First-principles data

PET-MAD-S 1.6+D3(BJ) (machine-learned potential) predicts that ordered Al$_{0.8}$Ga$_{0.2}$N (R3m, no. 160) has a volume of 10.5 Å³/atom.
rVV10 gives Sn$_{4}$C$_{9}$Si$_{3}$ (P3m1, no. 156) a lattice constant a of 2.991 Å, a lattice constant c of 27.55 Å, a density of 5.191 g/cm³, a mean distance to the nearest neighbour of 1.882 Å, a shortest distance from C to its first shell of neighbours of 1.548 Å and a longest distance from C to its first shell of neighbours of 2.219 Å.
DFT (LDA) gives PbZnS2 (R3m) a density of 5.659 g/cm³, a mean distance to the nearest neighbour of 2.418 Å, a lattice constant a of 3.838 Å, a lattice constant c of 23.24 Å and a mean distance from the Zn site to its 4 nearest neighbours of 2.321 Å.
DFT-PBEsol gives Au$_{2}$Ag$_{3}$In$_{5}$Bi$_{2}$ (Cm, no. 8) a formation energy of 0.01 eV/atom.
DFT-PBEsol predicts that TaRu$_{2}$Co (P4/mmm, no. 123) has a density of states within about 0.2 eV of the Fermi level of 1.111 states/eV per atom and a mean Fermi velocity of 3.748 10⁵ m/s.
DFT-PBE gives ordered Zr$_{0.25}$Hf$_{0.75}$O$_{2}$ (Pmm2, no. 25) a density of 4.970 g/cm³, a mean distance to the nearest neighbour of 1.992 Å, a lattice constant a of 4.012 Å, a lattice constant b of 6.473 Å, a lattice constant c of 9.711 Å and a mean distance from the Hf site to its 5 nearest neighbours of 2.033 Å.
DFT-PBE predicts that Ag$_{3}$Cu$_{3}$Bi$_{2}$ (Pmm2, no. 25) ((001)-plane biaxial strain: -3%) has a longest distance from Ag to its first shell of neighbours of 3.465 Å and a strain normal to the (001) plane of 4.789 %.
DFT-PBEsol gives Ba2SeS (P4/mmm) (+1.2% biaxial strain in the (001) plane) a lowest optical phonon at the zone centre (negative if imaginary) of 56.09 cm⁻¹.
DFT-r2SCAN gives NbNiGe$_{2}$Si$_{2}$ (C2, no. 5) (remark: doubtful: it includes the strain energy of another functional's geometry) a formation energy of 0.07 eV/atom.
DFT-PBE predicts that InSb ((001)-plane biaxial strain: +2%) has an energy relative to the unstrained cell of 4.578 meV/atom and a mean in-plane stress, positive in tension of 0.996 GPa.
SevenNet-l3i5 (machine-learned potential) predicts that LaCo$_{3}$Si$_{2}$ (P6/mmm, no. 191) has a volume of 14.6 Å³/atom.
SCAN predicts that ReCl$_{6}$ (R$\bar{3}$, no. 148) (-3% [0001] uniaxial strain) has a theoretical band gap of 0.00 eV.
rev-vdW-DF2 predicts that CdSnSe$_{2}$ (P4mm, no. 99) has a density of 5.949 g/cm³, a mean distance to the nearest neighbour of 2.773 Å, a lattice constant a of 5.252 Å, a lattice constant c of 3.938 Å and a mean distance from the Se site to its 4 nearest neighbours of 2.835 Å.
SevenNet-0 (machine-learned potential) predicts that PbCl$_{2}$ (Fm$\bar{3}$m, no. 225) has a volume of 29.5 Å³/atom. Experimentally, PbCl2 (Pnma) has a volume of 25.91 Å³/atom (diffraction).
HSE06@PBE predicts that CdAlGaS$_{4}$ (P2, no. 3) (under uniaxial strain of +2% in the [100] direction, other dimensions fixed) has a theoretical band gap of 3.30 eV.
DFT-PBE gives ordered Sn$_{0.25}$Si$_{0.25}$Ge$_{0.5}$ (I$\bar{4}$2d, no. 122) (-1% [001] uniaxial strain) a volume of 25.4 Å³/atom.
MACE-MPA-0+D3(BJ) (machine-learned potential) predicts that CuSbBr$_{4}$ (P2/m, no. 10) (remark: without LO-TO splitting) has a highest zone-center phonon of 183 cm-1.
SCAN gives TaMoSe$_{2}$Te$_{2}$ (P$\bar{6}$m2, no. 187) ((0001)-plane biaxial strain: +2.4%) a density of states within about 0.2 eV of the Fermi level of 0.590 states/eV per atom.
SCAN predicts that TiNbWC$_{3}$ (P3m1, no. 156) has a density of states within about 0.2 eV of the Fermi level of 0.359 states/eV per atom.
MACE-MPA-0 (machine-learned potential) predicts that rock-salt SnTe (Fm-3m) has a volume of 32.7 Å³/atom. In the lab, SnTe (Fm-3m) shows a volume of 31.55 Å³/atom (diffraction).
PET-MAD-S 1.6 (machine-learned potential) predicts that ordered Hf$_{0.75}$Ti$_{0.25}$N (R$\bar{3}$m, no. 166) ((0001)-plane biaxial strain: +1%) has an energy relative to the unstrained cell of 2.579 meV/atom and a mean in-plane stress, positive in tension of 3.626 GPa.
SCAN predicts that Pb3SnTi2O9 (Pmm2) (remark: doubtful: it includes the strain energy of another functional's geometry) has a formation energy of -2.28 eV/atom.
DFT-r2SCAN predicts that GdYO3 (P3m1) has a largest spin moment on one atom of 6.751 μB.
DFT-PBEsol predicts that In2GaAl3N6 (Cm) (+1.2% uniaxial strain along [100]) has an electron effective mass of 0.19 m_e.
PET-OMAD-S+D3(BJ) (machine-learned potential) predicts that CuPt-ordered InP$_{0.5}$As$_{0.5}$ has a volume of 26.0 Å³/atom.
rigid-ion Morse (force field) predicts that Zn$_{3}$SiO$_{5}$ (P4/nmm, no. 129) ((001)-plane biaxial strain: -0.5%) has a volume of 10.3 Å³/atom.
GFN1-xTB (tight binding) gives Si5C3 (Pm) (+2% uniaxial strain along [100], other dimensions held) a density of states within about 0.2 eV of the Fermi level of 0.124 states/eV per atom, an energy relative to the unstrained cell of 4.645 meV/atom and a uniaxial stress, positive in tension of 5.291 GPa.
DFT-PBE gives ordered Cs$_{0.5}$Li$_{1.5}$S (P$\bar{3}$m1, no. 164) a hole mass (harmonic mean over directions) of 2.705 m_e, a shear modulus (Hill average) of 3.14 GPa, a Young's modulus (Hill average) of 8.23 GPa, an elastic constant C11 of 12.61 GPa and an elastic constant C12 of 6.69 GPa.
MACE-MPA-0 (machine-learned potential) gives BaSrMnSnO$_{6}$ (P3m1, no. 156) a volume of 15.1 Å³/atom.
Stillinger-Weber (force field) predicts that Hg2Zn5S6Se (R3m) has a volume of 21.6 Å³/atom.
DFT-PBEsol predicts that CoNiZnSn (P4mm, no. 99) ((001)-plane biaxial strain: +1.2%) has a magnetic moment of 0.16 μB/atom.
MACE-MPA-0+D3(BJ) (machine-learned potential) gives ordered ScTa$_{0.5}$Nb$_{0.5}$O$_{4}$ (P2, no. 3) a lowest optical phonon at the zone centre (negative if imaginary) of 112.5 cm⁻¹.